We ran DFT (LDA) on B2 AlNi in Pm-3m, #221 and found that its density of states within about 0.2 eV of the Fermi level is 0.419 states/eV per atom and its mean Fermi velocity is 7.352 10⁵ m/s. When the (100) surface of Zr4CP4 in I4/mmm (9.2 Å film) is calculated with DFT-r2SCAN, the work function is 4.38 eV. When GaAlAsSb in Pm, #6 is calculated with DFT (LDA) (remark: doubtful: it includes the strain energy of another functional's geometry), the formation energy is -0.24 eV per atom. We ran DFT-PBEsol on the neutral C interstitial (C_i) in Ti5Se4 in I4/m, #87 (27-atom cell, Ti-rich) (remark: doubtful: it includes the strain energy of another functional's geometry) and found that its formation energy is 1.52 eV. When a W-on-Nb substitution (W_Nb) in A15 triniobium aluminide in Pm-3n, #223 (1 in 24) is calculated with LAK, the density of states within about 0.4 eV of the Fermi level is 1.121 states/eV per atom. We ran MACE-MPA-0+D3(BJ) (machine-learned potential) on a freestanding sheet of ordered GaTe0.5Se0.5 in P3m1, #156 (1 layer) and found that its cleavage energy is 0.36 J/m². When the (11-20) surface of TlIn in R-3m (10.4 Å film) is calculated with LDA (VWN), the density of states within about 0.2 eV of the Fermi level is 0.647 states/eV per atom. We ran rev-vdW-DF2 on γ-gallium selenide in R3m, #160 and found that its formation energy is -0.57 eV per atom. Measurements on GaSe (P-6m2) find a formation enthalpy of -159 kJ/mol (298 K). We ran PBE+D4 on a neutral Ba vacancy (V_Ba) in BaTe2 (barium ditelluride) in I4/mcm, #140 (24-atom cell, Ba-rich) (remark: doubtful: it includes the strain energy of another functional's geometry) and found that its formation energy is 4.20 eV. When NdBi2O4Br in P4/mmm, #123 is calculated with DFT-PBEsol, the lattice constant a is 3.917 Å and the lattice constant c is 9.092 Å. When it is measured, a = 3.928, c = 9.219 Å (diffraction). We ran GFN1-xTB (tight binding) on a Sb-on-S substitution (Sb_S) (next to 3 Mo) in TiMoS4 in P-6m2, #187 (1 in 16) and found that its density of states within about 0.4 eV of the Fermi level is 0.690 states/eV per atom. When YScInN3 in C2/m, #12 is calculated with DFT-PBEsol, the calculated widest gap near the Fermi level is 1.056 eV and the calculated gap between filled and empty levels is 1.056 eV. When a substitutional Bi dopant (Bi_Se) in Se (selenium) in P3121, #152 (1 in 27) is calculated with PBE+D3 (remark: doubtful: it includes the strain energy of another functional's geometry), the substitution energy is -0.06 eV. We ran DFT-PBE on RuIrCo in Imm2, #44 and found that its volume is 13.0 Å³ per atom. We ran PET-MAD-S 1.6 (machine-learned potential) on Tl6SiGeF14 in Cmmm, #65 (remark: doubtful: the cell and its end members may not have kept one structure) and found that its energy of mixing from Tl3GeF7 and Tl3SiF7 in the P4/mbm structure is 0.194 meV/atom. We ran DFT-PBEsol on the (10-10) surface of Mn3FeTe4 in P-3m1 (3.5 Å film) and found that its density of states within about 0.2 eV of the Fermi level is 0.796 states/eV per atom, its spin polarisation near the Fermi level is -19.05 % and its largest spin moment on one atom is 3.707 μB. We ran DFT (LDA) on the (110) facet of chalcopyrite copper indium diselenide in I-42d, #122 (8.2 Å film) and found that its ionization potential is 5.19 eV. As measured, CuInSe2 (I-42d) has an ionisation energy of 5.65 eV (single crystal, (011) face, photoelectron spectroscopy). When the (100) facet of Sc2AlN3 in C2/m, #12 (13.8 Å film) is calculated with DFT-PBE, the electron affinity is 3.44 eV. When the (010) facet of BaSbCl in Cc, #9 (5.3 Å film) is calculated with PBEsol+D3(BJ) (remark: doubtful: the cells may differ in a second way, such as a distortion that only some of them made, so their differences needn't come from the stated change), the ionization potential is 4.12 eV. When a neutral As-on-S antisite defect (As_S) (next to 1 P) in Na6AsPS8 in P-4, #81 (32-atom cell, from the pure elements) is calculated with DFT (LDA) (remark: doubtful: it includes the strain energy of another functional's geometry), the formation energy is 2.54 eV. When a freestanding sheet of 2H-WSSe (1 layer) is calculated with DFT (LDA), the calculated smallest direct gap is 1.722 eV. Experiment gives WSSe (alloy, P63/mmc) an optical gap of 1.77 eV (1 layer, micro-photoluminescence peak). We ran vdW-DF-C09 on the (100) surface of Pt3Pd2 in C2/m (8.0 Å film) (remark: doubtful: it includes the strain energy of another functional's geometry) and found that its surface energy is 2.26 J/m². We ran DFT-PBEsol on the neutral N interstitial (N_i) in Zr2CSe in R-3m, #166 (28-atom cell) and found that its largest shift of a host atom is 0.610 Å. When an Au-on-Ru substitution (Au_Ru) in Ru2NiAl3 in Cmmm, #65 (under +0.75% of biaxial strain in the (001) plane, 12.5% Au) is calculated with DFT-PBEsol, the density of states within about 0.4 eV of the Fermi level is 0.255 states/eV per atom. We ran MACE-MPA-0+D3(BJ) (machine-learned potential) on NaNbCl6 (sodium hexachloroniobate) in P21/c, #14 and found that its volume is 26.1 Å³ per atom. Experimentally, it has a volume of 26.04 Å³/atom (diffraction). We ran DFT-PBE on a Nb-on-Ti substitution (Nb_Ti) in ordered Hf0.5Ti0.5Si2 in F222, #22 (1 in 6) and found that its substitution energy is -0.16 eV. We ran DFT-PBE on the (100) surface of CdSiO3 in C2/m (13.5 Å film) and found that its electron affinity is 4.86 eV. When ordered W0.5Mo0.5N in P3m1, #156 is calculated with rev-vdW-DF2, the density of states within about 0.4 eV of the Fermi level is 0.388 states/eV per atom. We ran rev-vdW-DF2 on the (001) facet of rocksalt titanium nitride (6.4 Å film) and found that its density of states within about 0.2 eV of the Fermi level is 0.410 states/eV per atom. We ran DFT (LDA) on Ga3Al2As2Sb3 in R3m, #160 (remark: doubtful: it includes the strain energy of another functional's geometry) and found that its formation energy is -0.23 eV per atom. When a neutral O vacancy (V_O) (site 1 of 3) in theta-alumina (30-atom cell, Al-rich) is calculated with DFT-PBE (remark: doubtful: it includes the strain energy of another functional's geometry), the formation energy is 1.33 eV. When a Cl-on-S substitution (Cl_S) (site 1 of 4) in 8H-zinc sulfide (1 in 24) is calculated with DFT (LDA) (remark: doubtful: it includes the strain energy of another functional's geometry), the substitution energy is 1.85 eV.